Computed values

| crystal | space group | case | theory | remark | result | measured |
|---|---|---|---|---|---|---|
| tetragonal bismuth cobaltite | - | transition: Néel | r²SCAN+U fit to orders | - | Curie-Weiss temperature by the fit to orders -651 K; magnon bandwidth by the fit to orders 72 meV; magnon speed by the fit to orders 28.5 km/s | - |
| tetragonal Li₃AgMn₂S₄ | No. 82 | - | BEEF-vdW | - | largest atomic moment 4.13 μB; magnetisation 0.00 T; lead of parallel spins over the best other order -102 meV per magnetic atom | - |
| monoclinic Na₆Sn₂S₇ | No. 15 | - | r2SCAN meta-GGA | - | energy of formation -1.09 eV per atom | - |
| UPS | I4mm | - | r2SCAN meta-GGA | the magnetic order is undecided | net moment 0.88 μB per atom | UPS (P4/nmm): saturation moment per atom 0.3467 μB (5 K, spontaneous moment from easy-axis magnetisation) |
| cubic lanthanum trihydride | - | - | mBJ | - | computed band gap in mBJ 0.66 eV | optical gap 1.87 eV |
| GaTeI | Pnma | - | r²SCAN+rVV10 | - | volume 34.9 Å³ per atom | - |
| orthorhombic Cs₂CdGeI₆ | No. 38 | - | r2SCAN meta-GGA | - | computed band gap 0.47 eV | - |
| cubic CsRb₃F₄ | No. 221 | - | r²SCAN+rVV10 | - | energy of formation -2.90 eV per atom | - |